Computed values

[HSE06+D3] SnMgS2 in No. 11: atomic volume = 19.9 Å³/atom
[DFT-r2SCAN] W6Sc2CsSi6N18 in No. 12: atomic volume = 12.5 Å³/atom
[DFT-r2SCAN] InZr2 in No. 194: atomic volume = 22.4 Å³/atom
[B3LYP] TaAl17Au18S36 in No. 164: atomic volume = 20.5 Å³/atom
[r²SCAN+rVV10] SnP2O7 in P-1: atomic volume = 13.2 Å³/atom; vs measured: SnP2O7 (Pa-3): volume = 14.04 Å³/atom (diffraction)
[DFT-r2SCAN] Th3AsN3 in No. 136: atomic volume = 20.8 Å³/atom
[DFT-r2SCAN] Sc7CuO12 in No. 148: atomic volume = 11.7 Å³/atom
[DFT-r2SCAN] Sr2CaTi3Si3 in P63/mcm: atomic volume = 24.3 Å³/atom
[DFT-r2SCAN] Ag2Ba4SiSe in No. 123: atomic volume = 32.7 Å³/atom
[DFT-r2SCAN] Sn2Pt9Tm in No. 164: atomic volume = 16.4 Å³/atom
[DFT-r2SCAN] NbCoSi in Pnma: atomic volume = 13.2 Å³/atom
[DFT-r2SCAN] Hf5GaLa3Se3S10 in No. 12: atomic volume = 23.7 Å³/atom
[DFT-r2SCAN] Be3AlN3 in P-31m: atomic volume = 7.3 Å³/atom
[DFT-HSE06] Ru2ZrGe in Fm-3m: atomic volume = 15.0 Å³/atom
[DFT-r2SCAN] Rh2LaP in No. 63: atomic volume = 18.3 Å³/atom
[r²SCAN+rVV10] In4As3P in No. 25: atomic volume = 27.4 Å³/atom
[DFT-r2SCAN] CuTiHf in No. 194: atomic volume = 17.0 Å³/atom
[r²SCAN+rVV10] Si2OCl6 in No. 14: atomic volume = 26.5 Å³/atom
[r²SCAN+rVV10] AlSrLi3O4 in No. 2: atomic volume = 10.7 Å³/atom
[DFT-r2SCAN] Ca2BaCl6 in No. 162: atomic volume = 31.7 Å³/atom
[r²SCAN+rVV10] La2SiF2 in No. 164: atomic volume = 22.1 Å³/atom
[r²SCAN+rVV10] Ta2CaF12 in No. 4: atomic volume = 14.2 Å³/atom
[r²SCAN+rVV10] Ga7Al7O18 in R32: atomic volume = 12.0 Å³/atom
[r²SCAN+rVV10] Zn2Ir2Ni6Sr5NaSi2 in No. 164: atomic volume = 22.5 Å³/atom